At the HSE level, La2PoSe2 in C2/m shows a theoretical bandgap energy of 2.18 eV. At the PET-MAD-S 1.6 (machine-learned potential) level, Hf2ZnGa in Fm-3m (remark: without LO-TO splitting) shows a top zone-centre optical mode of 185 cm-1. According to TPSSh, AlAsIn2Sb2 in I-4m2 has a theoretical bandgap energy of 0.69 eV. According to GGA-PBEsol, CsMg2P2Rb in P4mm has an average volume per atom of 27.3 Å³ per atom. According to DFT-LDA, C3Ge4Si in P3m1 has a lowest q = 0 optical phonon frequency ν_opt (minus sign if imaginary) of 48.78 cm-1. At the GGA-PBEsol level, C3Ti2V in P-3m1 shows a lowest q = 0 optical phonon frequency ν_opt (minus sign if imaginary) of 196.8 cm-1, an ab-plane electron-phonon resistivity at 300 K of 29.85 μΩ·cm, a phonon resistivity ρ_ph parallel to c at T = 300 K of 23.90 μΩ·cm, a λ_ep of 0.465 and an electronic MFP λ_e (T = 300 K) of 5.210 nm. At the rMS-RPBEl level, cobalt carbodiimide in P63/mmc (-1% biaxial strain in the (0001) plane) shows a mean density of states in a window of roughly ±0.2 eV centred on E_F of 0.345 states/eV per atom, an energy relative to the unstrained structure of 1.501 meV per atom and a direction-averaged in-plane stress σ_ip (positive for tension) of -2.169 GPa. At the mBJ level, GeLi2Te3 in Imm2 shows a theoretical smallest direct gap of 0.486 eV. According to TASK, Ga2TiZr3 in Fmm2 has a theoretical bandgap energy of 0.00 eV. According to GGA-PBEsol, AgCaSSe2Y in Cmcm has an ε(0) of 20.5. At the r²SCAN level, GaNbNi4 in C2/m (+1% biaxial strain in the (010) plane) shows a mean density of states in a window of roughly ±0.2 eV centred on E_F of 0.692 states/eV per atom, an energy relative to the unstrained structure of 1.184 meV per atom and a direction-averaged in-plane stress σ_ip (positive for tension) of 1.368 GPa. At the r²SCAN level, AlB7Zr4 in P-6m2 shows an average volume per atom of 11.2 Å³ per atom. At the r²SCAN level, AlAu2Ti in Fm-3m shows a heat of formation of -0.47 eV/atom. According to PBEsol+SOC, CuMgPtTl in F-43m has a theoretical bandgap energy of 0.00 eV. According to DFT-LDA, Ir3Ga2Al in P4/mmm (-0.75% biaxial strain in the (001) plane) (remark: doubtful: the average over energy may be far from the value at the Fermi level itself, and can even change the other way) has a mean density of states in a window of roughly ±0.2 eV centred on E_F of 0.354 states/eV per atom. According to GGA-PBEsol, BeCd2S2Se in Imm2 (remark: without LO-TO splitting) has a top zone-centre optical mode of 502 cm-1. According to MACE-MPA-0 (machine-learned potential), GeO7SiSnTi in P1 has a lowest q = 0 optical phonon frequency ν_opt (minus sign if imaginary) of 77.36 cm-1. According to BEEF-vdW, MgS2Se2Zn3 in R3m (-1% uniaxial strain along [0001]) has an average volume per atom of 22.8 Å³ per atom. At the GGA-PBEsol level, BeHgS4Zn2 in I-42m shows a lowest q = 0 optical phonon frequency ν_opt (minus sign if imaginary) of 60.37 cm-1. According to PET-OMAD-S (machine-learned potential), Si2Ta2TiZr in I4mm has an average volume per atom of 17.1 Å³ per atom. At the GGA-PBEsol level, As2Ga5N2P in R3m shows a heat of formation of -0.15 eV/atom. At the PBEsol on HSE06 bands+SOC level, HfSSe in P3m1 (-3% biaxial strain in the (0001) plane) (remark: doubtful: differences from other cells or methods may come from unequal k-meshes, smearings or other settings) shows an orientation-averaged electron mobility at 300 K of 49.51 cm2/V·s, a mean μ_e in the strained plane at 300 K of 60.40 cm2/V·s, an out-of-plane electron mobility at 300 K under in-plane strain of 27.73 cm2/V·s, a one-third of the trace of the hole mobility tensor at 300 K of 101.8 cm2/V·s, an average μ_h in the strain plane at 300 K of 138.3 cm2/V·s and a p-type carrier mobility at 300 K, perpendicular to the plane of applied strain of 28.70 cm2/V·s. According to SevenNet-0 (machine-learned potential), C2N2Nb3Zr in P3m1 (remark: without LO-TO splitting) has a top zone-centre optical mode of 600 cm-1. According to r²SCAN, AuPt in P-6m2 has an average volume per atom of 20.1 Å³ per atom. At the GGA-PBEsol level, Li4RaSb2 in R-3m (+1% biaxial strain in the (0001) plane) shows a lowest q = 0 optical phonon frequency ν_opt (minus sign if imaginary) of 58.59 cm-1. At the r²SCAN level, Rh5Zn in P4/mmm shows a theoretical bandgap energy of 0.00 eV. At the HSE level, C6MoNbSi4 in P3m1 shows a heat of formation of 0.07 eV/atom. Experimentally, unstrained ZrSe3 (P21/m) has a volume of 23.74 Å³/atom (diffraction). At the HSE06+D3(BJ) level, ZrSe3 in P21/m (+1% uniaxial strain along [010]) shows an average volume per atom of 22.6 Å³ per atom. As measured, CdSiO3 (P21/c) has a density of 4.928 g/cm³. At the r²SCAN level, cadmium metasilicate in Ibam shows a density ρ of 4.688 g/cm^3, an average nearest-neighbour interatomic distance of 1.735 angstrom, a lattice parameter along the a axis of 9.498 angstrom, a b of 9.850 angstrom, a lattice constant c of 5.709 angstrom and an average Cd-site bond length (4 nearest neighbors) of 2.171 angstrom. According to vdW-DF3-opt1, NbRu2Al in Fm-3m has a lowest q = 0 optical phonon frequency ν_opt (minus sign if imaginary) of 199.1 cm-1. According to GGA-PBEsol, C5GeSi5Sn in P3m1 (-0.8% biaxial strain in the (0001) plane) (remark: without LO-TO splitting) has a top zone-centre optical mode of 873 cm-1. At the EAM (force field) level, Cu2FePd in P4mm (-2% uniaxial strain along [100]) shows an energy relative to the unstrained structure of 0.570 meV per atom and a tension-positive uniaxial stress of -0.802 GPa.